First-principles data

formula & space group & theory & remark & result & expt. \\
\hline
Hg$_2$K$_2$NiSe$_4$ & C2/m & HSE06 & - & calculated energy band gap 1.68 eV & - \\
HfPtSb & F-43m & r2SCAN & - & shear elastic modulus 4 GPa; E-modulus 11 GPa & - \\
Bi$_3$In$_2$K$_3$ & Cmcm & r²SCAN+rVV10 & - & total magnetic moment per atom 0.00 μ_B/atom & - \\
ZrNiGe & Pnma & r2SCAN & - & total magnetic moment per atom 0.00 μ_B/atom & - \\
La3U2Sb4 & P63/mcm & r²SCAN+rVV10 & - & E$_f$ -0.97 eV atom⁻¹ & - \\
Cs$_3$Cu$_2$O$_5$ & C2/m & r2SCAN & the magnetic order is undecided & maximum local magnetic moment 0.44 Bohr magnetons; μ_0M_s 0.00 T; E(lowest non-FM order) − E(FM) -0.1 meV per magnetic atom & - \\
Ge2AsP3 & Pnma & HSE06 with spin-orbit coupling & - & HSE06 direct–fundamental gap difference including SOC 0.08 eV; SOC-induced band gap narrowing (HSE06) 0.02 eV & - \\
CrF$_6$Mn & P2$_1$/c & r²SCAN+U & the magnetic order is undecided & total magnetic moment per atom 0.50 μ_B/atom & - \\
nickel monosilicide & Pmmn & r2SCAN & - & K$_0$ 185 GPa & bulk modulus = 162 GPa (powder, 300 K, diamond anvil cell XRD to 44 GPa) \\
perovskite CaRhO3 & Pnma & r2SCAN & - & maximum local magnetic moment 0.50 Bohr magnetons; μ_0M_s 0.21 T; absolute DOS spin polarization at E$_F$ 100 % & - \\
CS3Cl4 & P-1 & r²SCAN+D4 & - & mass density 1.81 g/cm3; signed distance to the hull of all other phases (positive above) 185 meV per atom & - \\
Be$_2$Mg$_3$Te$_5$ & P2$_1$ & r²SCAN+rVV10 & - & E$_f$ -0.77 eV atom⁻¹ & - \\
F$_7$RbW & R3 & r2SCAN & - & E$_f$ -2.98 eV atom⁻¹ & - \\
Cd4SiS6 & Cc & r²SCANh & - & volume per atom 23.3 Å³ per atom & volume = 22.78 Å³/atom (diffraction) \\
CoCrO$_6$Y$_2$ & P2$_1$/c & r2SCAN & - & mass density 6.03 g/cm3; signed distance to the hull of all other phases (positive above) -1 meV per atom; cohesive energy E$_c$ 6.26 eV atom⁻¹ & - \\
lithium rubidium molybdate & Cc & HSE06 & - & calculated minimum direct energy gap 6.16 eV & - \\
Br$_2$CaCu$_2$Te & P2$_1$/c & HSE06 with spin-orbit coupling & - & HSE06 direct–fundamental gap difference including SOC 0.75 eV; SOC-induced band gap narrowing (HSE06) 0.05 eV & - \\
CsCuBr3 & C2221 & r²SCAN+rVV10 & - & mass density 4.84 g/cm3; signed distance to the hull of all other phases (positive above) 5 meV per atom & - \\
Ag$_5$Pd$_2$Nd & I4/mmm, No. 139 & PBEsol & - & mass density 10.62 g/cm3; density of states at the Fermi level 0.20 per eV per atom & - \\
Ni$_3$S$_8$Ta$_2$ & Fmmm & PBE & - & volume per atom 22.2 Å³ per atom & Ni3S8Ta2 (Pbam): volume = 18.10 Å³/atom (diffraction) \\
CdCoF$_6$Li & C2/c & r²SCAN+U & - & total magnetic moment per atom 0.00 μ_B/atom & - \\
scheelite-type rubidium perrhenate & - & r2SCAN & - & volume per atom 18.8 Å³ per atom & - \\
CoCu$_3$MgO$_6$ & C2 & r2SCAN & - & volume per atom 10.1 Å³ per atom & - \\
AgGaHg$_2$Se$_4$ & I-42m & r²SCAN+rVV10 & - & calculated energy band gap 0.00 eV & - \\
ISbSr$_2$ & P6$_3$/mmc & r²SCAN+rVV10 & - & E$_f$ -1.56 eV atom⁻¹ & - \\
H$_5$Na$_4$Rh & I4 & r2SCAN & - & total magnetic moment per atom 0.00 μ_B/atom & - \\
CsRbPa2S6 & P21/m & r²SCAN+rVV10 & - & total magnetic moment per atom 0.00 μ_B/atom & - \\
KS$_2$Sb & Cc & r²SCAN+rVV10 & - & volume per atom 29.7 Å³ per atom & - \\
Fe$_2$HfN$_3$ & R3m & a learned potential, which relaxed it where DFT didn't & - & equilibrium volume predicted by a machine-learned interatomic potential 11.66 Å³ per atom; formation energy after relaxation with a machine-learned potential only -0.619 eV atom⁻¹; MLIP E$_{hull}$ (MLIP-relaxed structure) 98 meV per atom & - \\
sodium hexafluorovanadate(III) & P2$_1$/c & r²SCAN+U & - & E$_f$ -3.13 eV atom⁻¹ & - \\
KIO4 & I41/a & rev-vdW-DF2 & - & total magnetic moment per atom 0.00 μ_B/atom & - \\
beryllium carbonate & P4$_2$/mnm & r2SCAN & - & volume per atom 11.9 Å³ per atom & - \\